Q: What does rev-vdW-DF2 give for Mg₄Sc₆HfZr (space group I4/mmm) (-2% biaxial strain parallel to (001))?
A: The N(E) within ~0.4 eV of E_F is 1.127 states/eV per atom.

Task: estimate the DFT-r2SCAN result for CoNiP (space group P4/nmm) (+3% (100) biaxial strain, out-of-plane dimension fixed).
Answer: average in-plane stress (tensile positive) 14.12 GPa

As measured, YTaO4 (M' monoclinic, P2/c) has a formation enthalpy of -2067 kJ/mol (powder, 298 K, oxide melt solution calorimetry with literature oxide enthalpies).
Task: estimate the SevenNet-0+D3(BJ) (machine-learned potential) result for yttrium tantalate (space group P2₁).
Answer: ΔE_f -3.27 eV per atom

Task: estimate the DFT-r2SCAN result for CoRhBr6 (space group R-3).
Answer: V/N 24.5 Å³ per atom

Task: estimate the PET-OMat-S (machine-learned potential) result for Ag₂Te₂S (space group C2/m).
Answer: Hill shear modulus 7.91 GPa, Hill-averaged Young's modulus 22.29 GPa, Poisson's ratio ν_H in the Hill approximation 0.410, longitudinal wave velocity of the polycrystalline aggregate 2.939 km/s, polycrystalline shear wave velocity 1.150 km/s and Debye temperature derived from elastic moduli 127.9 K

Task: estimate the DFT-r2SCAN result for TaV₂Si₆ (space group C222) (external pressure of 7.5 GPa).
Answer: V/N 12.7 Å³ per atom

Task: estimate the r2SCAN+rVV10 result for MnGeSe₄ (space group P2/m) (collinear AFM, moments changing sign from one (100) plane to the next) (remark: doubtful: it includes the strain energy of another functional's geometry).
Answer: E − E_FM (FM-initialized reference) 11.56 meV per Mn atom

Task: estimate the DFT-HSE06 result for ZnSi5 (space group Cmmm).
Answer: calculated E_g 0.00 eV